Simulation summary

With PBEsol, we obtain for rhombohedral Al$_4$Ir$_2$Mn (space group #166) an a-axis length of 4.212 Å, a cell length c of 20.07 Å, a ρ$_{calc}$ of 8.845 g/cm3 and a mean NN distance of 2.508 Å. Calculations on tetragonal InRu$_2$Y$_3$ (space group #123) (+2% uniaxial strain along [100]) with PBEsol yield a N(E) within ~0.2 eV of E$_F$ of 0.532 states/eV per atom, an E(ε) − E(0) of 2.899 meV atom⁻¹ and a uniaxial tensile stress (negative in compression) of 2.231 GPa. Calculations on triclinic C$_9$H$_4$Cl$_3$IO (space group #2) (at 3 GPa) with r2SCAN+D3(BJ) yield an average volume per atom of 12.7 A^3/atom. Experiment gives C9H4Cl3IO (P-1) at ambient pressure a volume of 15.76 Å³/atom (296 K, diffraction). With PET-OMAD-S (machine-learned potential), we obtain for orthorhombic GaAg$_7$ (space group #47) a formation energy of -0.01 eV per atom. With RPA@PBEsol, we obtain for hexagonal PbCoFe (space group #194) (remark: doubtful: it includes the strain energy of another functional's geometry) a formation energy of 0.39 eV per atom. With PBEsol, we obtain for monoclinic GaV$_2$O$_6$ (space group #12) an average volume per atom of 10.4 A^3/atom. Calculations on CsKH2I4 (space group I422) with r2SCAN yield a CBM effective mass of 0.71 m0. Calculations on YCoZn4 (space group F-43m) (at 5 GPa) with PBE0 yield a calculated E$_g$^dir of 1.260 eV. Calculations on rhombohedral Sn$_2$ZnFeO$_6$ (space group #146) with TASK yield a magnetic moment of 0.41 Bohr magnetons per atom. Calculations on monoclinic Ru$_3$AgNi (space group #8) with PBEsol yield a mean bond length between the Ru site and its 12 nearest neighbours of 2.661 Å. Calculations on monoclinic Ge$_4$S$_3$Te (space group #12) with PET-OMat-S (machine-learned potential) yield a formation energy of -0.14 eV per atom. Calculations on monoclinic IrTl$_4$S$_4$ (space group #12) with r2SCAN yield a minimum optical phonon frequency ω$_{min}$ at the Γ point (imaginary modes negative) of 21.38 cm⁻¹. With OFR2, we obtain for trigonal InSbSSe$_2$ (space group #156) an absorption edge at α = 10 μm⁻¹ of 1.627 eV, a reflectance at 589 nm of 45.69 %, a refractive index n (λ = 589 nm) of 3.972, a 589 nm extinction coefficient of 2.129, a refractive index n (λ = 193 nm) of 1.298 and a 193 nm extinction coefficient of 1.612. With r2SCAN, we obtain for trigonal Pd$_2$SrO$_6$ (space group #162) an incompressibility of 98 GPa. With rev-vdW-DF2, we obtain for monoclinic NO (nitric oxide) (space group #14) an average volume per atom of 13.4 A^3/atom. Calculations on trigonal SnScIO$_6$ (space group #149) with mBJ yield a median energy of optical excitations of 6.223 eV. Calculations on ordered In0.5Ga0.25Al0.25As (space group No. 156) with PBEsol yield a ρ$_{calc}$ of 5.099 g/cm3, a mean NN distance of 2.518 Å, an a-axis length of 4.147 Å, a cell length c of 13.69 Å and a mean bond length between the As site and its 4 nearest neighbours of 2.550 Å. Calculations on orthorhombic GaY$_3$Se$_2$ (space group #71) with PET-MAD-S 1.6 (machine-learned potential) yield an average volume per atom of 25.0 A^3/atom. Calculations on SnC (space group P3m1) with HSE06 yield a ρ$_{calc}$ of 6.833 g/cm3, a mean NN distance of 2.176 Å, an a-axis length of 3.555 Å, a cell length c of 40.65 Å and a mean bond length between the Sn site and its 4 nearest neighbours of 2.177 Å. Calculations on tetragonal GaNi$_2$Mg (space group #123) with r2SCAN yield an average volume per atom of 12.8 A^3/atom. With r2SCAN, we obtain for CrRh3 (space group Pm-3m) (spins parallel) (remark: doubtful) an average volume per atom of 13.6 A^3/atom. With LDA, we obtain for monoclinic BaTiO$_3$ (barium titanate) (space group #11) (remark: doubtful) a CBM effective mass of 1.22 m0. Measurements on BaTiO3 (phase not stated) find an electron mass of 10 m_e (smallest effective mass, slightly oxygen-deficient). With PBEsol, we obtain for MnFeZrGe2 (space group I-4m2) an average volume per atom of 14.8 A^3/atom. With vdW-DF2, we obtain for tetragonal Ga$_2$Ir$_2$Cd (space group #127) a N(E) within ~0.2 eV of E$_F$ of 0.267 states/eV per atom.